Simulation summary

| formula | case | functional | average volume per atom [A^3/atom] | experimental value |
|---|---|---|---|---|
| hexagonal molybdenum phosphide | (0001) in-plane biaxial strain of -2% | DFT (PBE) | 14.2 | unstrained MoP (P-6m2): volume = 14.35 Å³/atom (diffraction) |